{"compound": "CsBaMnCrN4", "space_group": "#57", "method": "r²SCAN", "shear modulus of elasticity [GPa]": 24, "E [GPa]": 62}
{"compound": "Be2GeSiAs4", "space_group": "#17", "method": "r²SCAN+rVV10", "shear modulus of elasticity [GPa]": 61, "E [GPa]": 147}
{"compound": "In4SnBi2Te", "space_group": "#8", "method": "r²SCAN+rVV10", "shear modulus of elasticity [GPa]": 17, "E [GPa]": 45}
{"compound": "nickel monoboride", "space_group": "#194", "method": "PBEsol", "shear modulus of elasticity [GPa]": 118, "E [GPa]": 309}
{"compound": "CeNbRu2", "space_group": "P4/mmm", "method": "r²SCAN", "shear modulus of elasticity [GPa]": 45, "E [GPa]": 125}
{"compound": "Nd11Se8S8", "space_group": "P-4", "method": "r²SCAN", "shear modulus of elasticity [GPa]": 33, "E [GPa]": 86}
{"compound": "Li4Mg24Zn8Hf3O40", "space_group": "P1", "method": "r²SCAN", "shear modulus of elasticity [GPa]": 103, "E [GPa]": 253}
{"compound": "HfTi2N3", "space_group": "#71", "method": "r²SCAN", "shear modulus of elasticity [GPa]": 180, "E [GPa]": 444}
{"compound": "zincblende manganese monotelluride", "method": "r²SCAN+rVV10", "shear modulus of elasticity [GPa]": 12, "E [GPa]": 32, "experimental value": "MnTe (F-43m): Young's modulus 34 GPa (film, nanoindentation on the)"}
{"compound": "NaTi3O2N2", "space_group": "R-3m", "method": "r²SCAN", "shear modulus of elasticity [GPa]": 127, "E [GPa]": 311}
{"compound": "Li3Ag2AuGa4Al2O12", "space_group": "#63", "method": "r²SCAN", "shear modulus of elasticity [GPa]": 68, "E [GPa]": 177}
{"compound": "LaCo3Ga4", "space_group": "#123", "method": "r²SCAN", "shear modulus of elasticity [GPa]": 39, "E [GPa]": 103}
{"compound": "Sc2Os", "space_group": "#62", "method": "r²SCAN", "shear modulus of elasticity [GPa]": 28, "E [GPa]": 78}
{"compound": "SnGeO3", "space_group": "R-3", "method": "r²SCAN", "shear modulus of elasticity [GPa]": 27, "E [GPa]": 65}
{"compound": "Sc3In2N2", "space_group": "P-3m1", "method": "r²SCAN", "shear modulus of elasticity [GPa]": 71.4, "E [GPa]": 176}
{"compound": "boron nitride", "space_group": "#186", "method": "r²SCAN+rVV10", "shear modulus of elasticity [GPa]": 406, "E [GPa]": 907, "experimental value": "BN (zincblende, F-43m): shear modulus 399 GPa (single crystal, Brillouin scattering); BN (α, P63/mmc): Young's modulus 33.73 GPa (ceramic, 298 K, hot-pressed, perpendicular to pressing direction)"}